{"formula": "HfP₂S₆", "sg": "Fdd2", "case": "ε_biax = -0.5% in the (001) plane", "xc": "DFT (r2SCAN)", "calculated VBM–CBM gap [eV]": 2.73}
{"formula": "MoW", "sg": "Cmmm", "case": "ε_biax = -2% in the (010) plane", "xc": "DFT (PBE)", "density of states N(E) averaged over approximately EF ± 0.2 eV [states/eV per atom]": 0.532, "average electron speed at the Fermi level [10⁵ m/s]": 7.509, "strain energy per atom [meV/atom]": 20.03, "average in-plane stress (σxx + σyy)/2 (tensile > 0) [GPa]": -10.52}
{"formula": "O₆Si₂Sn", "sg": "C222", "xc": "PBE+D3(BJ)", "calculated smallest valence-to-conduction band gap at the same k-point [eV]": 3.382}
{"formula": "BMgNaO₃", "sg": "C2/c", "case": "+1% [100] uniaxial strain", "xc": "DFT (PBE)", "ε(0)": 9.0}
{"formula": "Cd3MgSe2Te2", "sg": "P3m1", "xc": "SevenNet-l3i5+D3(BJ) (machine-learned potential)", "softest optical mode frequency at q = 0 (negative if unstable) [cm^-1]": 22.78}
{"formula": "ReO3-type O₃W", "xc": "DFT (PBEsol)", "mass density [g/cm³]": 6.970, "nearest-neighbor distance averaged over all atoms [Å]": 1.904, "unit cell dimension a [Å]": 3.808, "shortest distance between tungsten and a neighbouring atom [Å]": 1.904, "lab value": "a = 3.772 Å (powder); O3W (P21/c): density 7.27 g/cm³"}
{"formula": "high quartz (O₂Si)", "xc": "DFT (PBEsol)", "electron effective mass [m_0]": 0.52, "lab value": "O2Si (amorphous): electron mass 0.5 m_e (film, tunnelling effective mass, thermally grown thin oxide, Fowler-Nordheim tunnelling)"}
{"formula": "wurtzite InP", "sg": "P6₃mc", "case": "ε_biax = +1% in the (0001) plane", "xc": "GW (G₀W₀@PBE)", "calculated smallest valence-to-conduction band gap at the same k-point [eV]": 1.320, "lab value": "InP (P63mc): band gap 1.42 eV (nanostructure, 300 K, photoluminescence)"}
{"formula": "I₃LiPb", "sg": "Pm3̄m", "xc": "DFT (r2SCAN)", "mh* (harmonic average over directions) [m_0]": 0.150}
{"formula": "MoN₅W₄", "sg": "Amm2", "case": "+1% [010] uniaxial strain", "xc": "DFT (PBE)", "V/N [Å³/atom]": 10.4}
{"formula": "Se₃TeV₂", "sg": "P3m1", "case": "at the lattice parameters of Ta₂Se₃Te", "xc": "DFT (PBE)", "net magnetization [μB/atom]": 0.29}
{"formula": "AlN", "case": "sheared by +1.2% between the [0001] and [112̄0] axes", "xc": "GW (G₀W₀@PBE)", "calculated smallest valence-to-conduction band gap at the same k-point [eV]": 5.862, "lab value": "unstrained AlN (wurtzite, P63mc): band gap 6.0 eV (300 K)"}
{"formula": "CoO₄Os", "sg": "C2/m", "xc": "PBE+U", "formation energy from the elements [eV/atom]": -1.42}
{"formula": "Ba2SiVS6", "sg": "P-3m1", "xc": "AM05", "net magnetization [μB/atom]": 0.10}
{"formula": "Ga₃InTe₄", "sg": "P3m1", "xc": "DFT (LDA)", "V/N [Å³/atom]": 29.9}
{"formula": "Pb₃Se₂Te", "sg": "P3̄m1", "case": "ε_biax = -1.5% in the (0001) plane", "xc": "DFT (PBEsol)", "strain energy per atom [meV/atom]": 3.072, "average in-plane stress (σxx + σyy)/2 (tensile > 0) [GPa]": -1.081}